Simulation summary

Zn<sub>3</sub>GaO<sub>4</sub> in I-42m was studied in DFT-PBEsol, where its density of states within about 0.2 eV of the Fermi level equals 0.102 states/eV per atom. Within HSE06+D3, orthorhombic HCl (at 1 gigapascals) is found to have a calculated band gap of 7.38 eV. Within GFN1-xTB (tight binding), Si<sub>5</sub>C<sub>3</sub>Ge<sub>2</sub> in I-4m2 (biaxially strained by -0.8% in the (001) plane) is found to have an energy relative to the unstrained cell of 1.660 meV/atom and a mean in-plane stress, positive in tension of -1.913 GPa. Na<sub>2</sub>GeN<sub>2</sub> in I4/mmm was studied in GAM (remark: without LO-TO splitting), where its highest zone-center phonon equals 921 cm⁻¹. CsMgZn3As3 in Pmm2 was studied in r2SCAN0, where its calculated smallest direct gap equals 1.981 eV. ordered WGe<sub>0.5</sub>Si<sub>1.5</sub> in C2 was studied in DFT-PBEsol, where its longitudinal speed of sound in a polycrystal equals 5.926 km/s, its transverse speed of sound in a polycrystal equals 3.275 km/s and its elastic Debye temperature equals 453.7 K. Zr<sub>4</sub>W in P-1 was studied in DFT-HSE06, where its calculated band gap equals 0.00 eV. CoNiCuAl3 in P3m1 (+0.8% biaxial strain in the (11-20) plane) was studied in EAM (force field), where its volume equals 13.5 Å³ per atom. Ag2NiCu in P4/mmm was studied in RPA@r2SCAN, where its formation energy equals 0.18 eV per atom. Cu2ZnBr4 in P-42m was studied in DFT-r2SCAN (remark: without LO-TO splitting), where its highest zone-center phonon equals 205 cm⁻¹. AlSb in F-43m was studied in DFT-PBEsol (remark: without LO-TO splitting), where its highest zone-center phonon equals 312 cm⁻¹. When it is measured, the highest zone-centre phonon is 319 cm⁻¹ (infrared reststrahlen reflectivity). Sc<sub>6</sub>N<sub>3</sub>SO<sub>2</sub> in C2/m was studied in DFT-PBEsol, where its formation energy equals -2.38 eV per atom. Within DFT-r2SCAN, K<sub>2</sub>MnCl<sub>4</sub>Br<sub>2</sub> in I4/mmm is found to have a largest spin moment on one atom of 3.063 μB. BeCdHgSe3 in P3m1 was studied in DFT-PBEsol, where its density equals 6.335 g/cm³, its mean distance to the nearest neighbour equals 2.426 Å, its lattice constant a equals 4.073 Å, its lattice constant c equals 10.20 Å and its mean distance from the Se site to its first shell of neighbours equals 2.493 Å. RuCoNiAl<sub>3</sub> in P4mm ((001) in-plane biaxial strain of +2%, no out-of-plane cell relaxation) was studied in DFT-r2SCAN, where its resistivity from phonons at 300 K (in the basal plane) equals 9.715 μΩ cm, its resistivity from phonons at 300 K (along c) equals 10.24 μΩ cm, its electron-phonon coupling constant λ equals 0.151 and its electrons' mean free path at 300 K equals 22.13 nm. Within B3LYP, ZnB₂O₄ (zinc metaborate) in Cccm is found to have a lowest optical phonon at the zone centre (negative if imaginary) of -113.0 cm⁻¹.